{"compound": "tetragonal ordered KNaSe0.5Te0.5", "space_group": "P4mm", "method": "PBEsol", "lowest q = 0 optical phonon frequency ν_opt (minus sign if imaginary) [cm-1]": 68.32, "mean clamped-ion dielectric constant": 4.191, "static refractive index n(0) averaged over directions": 2.047, "optical anisotropy Δn (n_e − n_o)": -0.022}
{"compound": "cubic Nb3Zn", "space_group": "Pm-3n", "method": "HSE06", "computed VBM–CBM gap [eV]": 0.00}
{"compound": "rhombohedral Ca2Pd3Zn", "space_group": "R-3m", "method": "r²SCAN", "resistivity ρ at 300 K [uOhm cm]": 10.0}
{"compound": "tetragonal ZrNbAs", "space_group": "I4/mmm", "system": "biaxial ε_∥ = +0.8%, (001) plane", "method": "HSE06", "remark": "without LO-TO splitting", "top zone-centre optical mode [cm-1]": 282}
{"compound": "rhombohedral TiNiSi4", "space_group": "R-3m", "method": "PET-OMAD-S (machine-learned potential)", "G_H [GPa]": 69.21, "isotropic Young's modulus in the Voigt–Reuss–Hill (VRH) scheme [GPa]": 177.8, "stiffness matrix element C11 [GPa]": 208.3, "stiffness matrix element C12 [GPa]": 109.7, "stiffness matrix element C13 [GPa]": 85.44, "stiffness matrix element C33 [GPa]": 260.0}
{"compound": "monoclinic LiSePS", "space_group": "Pm", "method": "HSE06", "G_H [GPa]": 22.16, "isotropic Young's modulus in the Voigt–Reuss–Hill (VRH) scheme [GPa]": 53.77, "Voigt-Reuss-Hill Poisson ratio ν_VRH": 0.213, "longitudinal acoustic velocity (polycrystalline average) [km/s]": 4.370, "speed of sound (shear waves, polycrystal) [km/s]": 2.638, "Debye temperature from elastic constants [K]": 323.0}
{"compound": "CaFeMnP2", "space_group": "I-4m2", "method": "r²SCAN", "compression modulus [GPa]": 93}
{"compound": "orthorhombic LaNiO3", "space_group": "Imma", "system": "shear strain of +1.5% between the [010] and [001] directions", "method": "PET-MAD-S 1.6 (machine-learned potential)", "E_strained − E_unstrained [meV per atom]": 0.737, "stress in shear [GPa]": 1.371}
{"compound": "trigonal Au2In2Sb", "space_group": "P-3m1", "system": "uniaxially strained by -4.5% along [11-20], zero transverse strain", "method": "LDA", "DOS within ~0.2 eV of E_F [states/eV per atom]": 0.370}
{"compound": "CsRb2BiF6", "space_group": "R3", "system": "-1% biaxial strain in the (0001) plane", "method": "HSE06", "volume per atom [Å³/atom]": 24.1}
{"compound": "trigonal Hf2TiNbN4", "space_group": "P3m1", "method": "PBEsol", "lowest q = 0 optical phonon frequency ν_opt (minus sign if imaginary) [cm-1]": 98.42, "basal-plane ρ_e-ph at 300 K [uOhm cm]": 97.94, "phonon-induced electrical resistivity in the c direction at 300 K [uOhm cm]": 15.02, "electron-phonon mass enhancement parameter λ": 0.479, "electron mean free path at 300 K [nm]": 4.363}
{"compound": "tetragonal AgAlGeS4", "space_group": "I-4", "method": "r2SCAN+D3(BJ)", "electron band mass [m_0]": 0.31}
{"compound": "rock-salt InAs", "space_group": "Fm-3m", "experiment": "InAs (F-43m): volume 27.79 Å³/atom (diffraction)", "method": "PET-OMAD-S (machine-learned potential)", "volume per atom [Å³/atom]": 22.6}
{"compound": "rhombohedral Mg2GeZn2O5", "space_group": "R3m", "system": "at the lattice parameters of Mg2CdZn2O5", "method": "MACE-MPA-0 (machine-learned potential)", "remark": "without LO-TO splitting", "top zone-centre optical mode [cm-1]": 544}
{"compound": "orthorhombic BeCdZn2S4", "space_group": "Amm2", "method": "vdW-DF2", "computed direct band gap [eV]": 1.579}
{"compound": "BeMg3Te4", "space_group": "Cm", "method": "r²SCAN", "static ε_r": 7.9}
{"compound": "cubic Li3N", "space_group": "Pm-3m", "method": "HSE06", "computed direct band gap [eV]": 2.639}
{"compound": "cubic Sc2ZnPd", "space_group": "Fm-3m", "method": "PBEsol+DMFT", "computed VBM–CBM gap [eV]": 0.00}
{"compound": "KNaSnF6", "space_group": "P312", "method": "PBEsol", "static ε_r": 4.7}
{"compound": "tetragonal NaCd2AlS4", "space_group": "I-42m", "system": "at the lattice parameters of NaMg2AlS4", "method": "MACE-MPA-0 (machine-learned potential)", "lowest q = 0 optical phonon frequency ν_opt (minus sign if imaginary) [cm-1]": 49.34}
{"compound": "tetragonal HfW5Ga2", "space_group": "P-4m2", "method": "PBEsol", "remark": "without LO-TO splitting", "top zone-centre optical mode [cm-1]": 267}
{"compound": "orthorhombic CaZrO3", "method": "r²SCAN", "remark": "without LO-TO splitting", "top zone-centre optical mode [cm-1]": 770}
{"compound": "ScAgCuSn", "space_group": "F-43m", "method": "LDA", "DOS within ~0.2 eV of E_F [states/eV per atom]": 0.348, "mean Fermi velocity ⟨v_F⟩ [10⁵ m/s]": 7.202}
{"compound": "orthorhombic CsLi2F3", "space_group": "Immm", "system": "at the lattice parameters of RbLi2F3", "method": "mBEEF", "computed VBM–CBM gap [eV]": 8.32}
{"compound": "monoclinic ordered VSe1.25S0.75", "space_group": "Cm", "method": "rVV10", "ΔH_f [eV atom⁻¹]": -0.76}
{"compound": "cubic perovskite SrFeO3", "system": "under uniaxial strain of +1.5% in the [001] direction", "experiment": "unstrained SrFeO3 (Pm-3m): saturation moment per atom 0.7 μB (in a saturating field, 4 K, pulsed-field magnetization along [111])", "method": "LDA+U", "net magnetic moment μ [μB/atom]": 0.83}
{"compound": "tetragonal Nb2Ni", "space_group": "I4/mcm", "method": "HSE12", "volume per atom [Å³/atom]": 15.4}
{"compound": "hexagonal Fe3PbSn2", "space_group": "P6/mmm", "method": "r²SCAN", "remark": "not the ground state; doubtful", "volume per atom [Å³/atom]": 18.9}
{"compound": "orthorhombic Cr2Mn", "space_group": "Cmcm", "system": "biaxial ε_∥ = -1.6%, (010) plane", "method": "PBEsol+DMFT", "maximum dynamically screened moment of a d shell in the paramagnetic state [Bohr magnetons]": 0.370, "maximum equal-time d-shell moment [Bohr magnetons]": 1.979, "ratio of the quasiparticle effective mass to the band mass": 1.358}
{"compound": "tetragonal PdAu2Zn", "space_group": "I-4m2", "system": "at the lattice parameters of NiAu2Zn", "method": "r²SCAN", "DOS within ~0.2 eV of E_F [states/eV per atom]": 0.227, "mean Fermi velocity ⟨v_F⟩ [10⁵ m/s]": 11.70, "ħω_p (directional average) [eV]": 7.479, "in-plane Drude plasma frequency [eV]": 6.528, "Drude plasma energy ħω_p along the c axis [eV]": 9.088, "product of resistivity and electron mean free path, averaged over directions [10⁻¹⁶ Ω m²]": 10.43}
{"compound": "CsKRb2Mg4Bi4", "space_group": "I4mm", "method": "LDA", "remark": "without LO-TO splitting", "top zone-centre optical mode [cm-1]": 257}
{"compound": "orthorhombic KHg2InSe4", "space_group": "I222", "method": "PBEsol", "volume per atom [Å³/atom]": 30.1}